Calculated properties

Al3As2Sb [Imm2], +2% biaxial strain in the (001) plane, other dimensions held by DFT-PBEsol (remark: without LO-TO splitting) -> highest phonon wavenumber at q = 0 (without LO–TO splitting) 333 cm-1
SSb<sub>2</sub>Te<sub>2</sub>, sheet, -1.2% equibiaxial in-plane strain by DFT-PBE -> hole conductivity effective mass (directional harmonic mean) 1.013 m_e, strain energy per atom 1.315 meV/atom, average in-plane stress σ<sub>2D</sub> (+ tensile, − compressive) -0.550 N/m
cubic sodium selenoantimonate [I-43m], (001) biaxial strain, ε = +2% by DFT-PBEsol -> lowest zone-center optical phonon frequency (negative if imaginary) 51.31 cm-1
ruthenium aluminide [P2<sub>1</sub>3] by PET-MAD-S 1.6 (machine-learned potential) -> atomic volume 13.8 A^3/atom; vs measured: RuAl (Pm-3m): volume 13.39 Å³/atom (diffraction)
InO<sub>3</sub>Sc [R3c] by PBE0 -> calculated energy band gap 4.89 eV
NaS<sub>2</sub>Yb [R-3m] by DFT-PBEsol (remark: 4f levels left out) -> calculated energy band gap 2.18 eV; vs measured: optical gap 2.7 eV (roughly, at an unstated temperature, by optical absorption)
BaO<sub>6</sub>SnSrZr [F-43m], (001) plane strained biaxially by +2%, remaining dimensions unchanged by PET-MAD-S 1.6 (machine-learned potential) -> strain energy per atom 13.08 meV/atom, avg. in-plane stress (+ = tension) 7.015 GPa
Ag2InGaS4 [I-4], -0.8% uniaxial strain along [001] by DFT-PBE -> strain energy per atom 0.151 meV/atom, applied uniaxial stress (σ > 0 for tension) -0.233 GPa
Cs<sub>2</sub>F<sub>9</sub>Fe<sub>2</sub>Rb [P6<sub>3</sub>/mmc] by PBE+U -> formation energy -2.90 eV/atom
Al<sub>3</sub>As<sub>2</sub>InP<sub>2</sub> [Pmm2], -1.6% [100] uniaxial strain by GFN1-xTB (tight binding) -> strain energy per atom 1.327 meV/atom, applied uniaxial stress (σ > 0 for tension) -1.211 GPa
B<sub>2</sub>ScTa [Pmn2<sub>1</sub>], (010) biaxial strain, ε = -0.75% by DFT (LDA) -> DOS within ~0.2 eV of E<sub>F</sub> 0.512 states/eV per atom
As<sub>5</sub>B<sub>6</sub>GaSb<sub>2</sub> [R3m] by DFT-r2SCAN (remark: doubtful: it includes the strain energy of another functional's geometry) -> formation energy 0.09 eV/atom
Si5Ge3Sn2 [R3m], at 1 GPa by DFT-r2SCAN -> DOS within ~0.2 eV of E<sub>F</sub> 0.180 states/eV per atom
MoW<sub>2</sub> [Cmme], (001) biaxial strain, ε = +3.6% by DFT (LDA) -> DOS within ~0.2 eV of E<sub>F</sub> 0.531 states/eV per atom, strain energy per atom 59.94 meV/atom, avg. in-plane stress (+ = tension) 16.52 GPa
AlMg<sub>7</sub> [P-6m2] by LAK -> DOS within ~0.2 eV of E<sub>F</sub> 0.381 states/eV per atom
BaPbZr2O6 [Cmmm] by DFT (LDA) -> m<sub>e</sub>* 0.58 m_e
Ag<sub>2</sub>Cu<sub>3</sub>NiSn<sub>2</sub> [Pm], (100) biaxial strain, ε = +1.5% by DFT-PBE -> unit-cell edge length a 4.766 angstrom, lattice parameter b 4.533 angstrom, lattice parameter c 5.970 angstrom, crystal density 9.044 g/cm3, average nearest-neighbour interatomic distance 2.688 angstrom, shortest bond length from Sn to its first coordination sphere 2.650 angstrom
RuCu2Al [F-43m] by SevenNet-0 (machine-learned potential) -> Voigt–Reuss–Hill shear modulus 32.79 GPa, Hill-averaged Young's modulus 92.33 GPa, elastic stiffness constant C<sub>11</sub> 185.4 GPa, elastic stiffness constant C<sub>12</sub> 157.7 GPa, elastic stiffness constant C<sub>44</sub> 57.69 GPa, VRH Poisson's ratio 0.408
CsLuO<sub>6</sub>Ti<sub>2</sub> [Amm2], pressure: 3 GPa by mBJ -> m<sub>e</sub>* 1.94 m_e
zinc-blende GeSi by GFN1-xTB (tight binding) -> compression modulus 76 GPa
Re<sub>4</sub>SeTe<sub>7</sub> [P3m1] by rev-vdW-DF2 -> atomic volume 25.3 A^3/atom
aluminum antimonide [Pa-3] by MACE-MPA-0 (machine-learned potential) -> empirically estimated Vickers hardness 3.435 GPa, longitudinal sound speed in the polycrystalline material 4.234 km/s, transverse acoustic velocity v<sub>T</sub> in polycrystalline form 2.262 km/s, θ<sub>D</sub>^el 248.4 K; vs measured: AlSb (F-43m): Knoop hardness 4 GPa, longitudinal speed of sound 4.91 km/s, transverse speed of sound 2.84 km/s, Debye temperature 292 K
AlLuO<sub>6</sub>Sc<sub>2</sub> [R3] by SevenNet-l3i5 (machine-learned potential) -> formation energy -3.39 eV/atom
AlCo<sub>2</sub>Ti [P4/mmm] by SevenNet-0 (machine-learned potential) -> atomic volume 12.4 A^3/atom
O<sub>4</sub>TiW [Cmmm], pressure: 4 GPa by DFT-PBEsol -> largest W–ligand distance in the first coordination shell 2.007 angstrom, ΔV/V -1.493 %
IIn<sub>4</sub>SSe<sub>2</sub> [Cm], pressure: 2 GPa by SCAN -> DOS within ~0.2 eV of E<sub>F</sub> 0.415 states/eV per atom
2H-tungsten diselenide, (0001) biaxial strain, ε = -2.25% by PBE+D3(BJ) -> unit-cell edge length a 3.207 angstrom, lattice parameter c 12.90 angstrom, crystal density 9.876 g/cm3, average nearest-neighbour interatomic distance 2.524 angstrom, shortest bond length from Se to its first coordination sphere 2.524 angstrom, largest Se–ligand distance in the first coordination shell 2.524 angstrom; vs measured: unstrained WSe2 (2H, P63/mmc): a = 3.286 Å, density 9.4 g/cm³
BaNb<sub>2</sub>O<sub>6</sub>Pb [P4mm] by DFT-PBE -> calculated energy band gap 0.00 eV
Ag<sub>2</sub>Mo<sub>5</sub> [Fmmm] by EAM (force field) -> lowest zone-center optical phonon frequency (negative if imaginary) 36.64 cm-1
CsF<sub>4</sub>Ga [I-4m2] by HSE06@PBE -> calculated direct gap E<sub>g</sub>,dir 8.143 eV
MoP<sub>4</sub>Ta<sub>2</sub>V [Pm] by DFT-PBE -> crystal density 8.625 g/cm3, average nearest-neighbour interatomic distance 2.450 angstrom, unit-cell edge length a 5.802 angstrom, lattice parameter b 3.311 angstrom, lattice parameter c 6.340 angstrom, ∠(a, c) of the conventional cell 90.02 °
MnPtCuNi5 [Pmmm] by SevenNet-0 (machine-learned potential) -> atomic volume 11.8 A^3/atom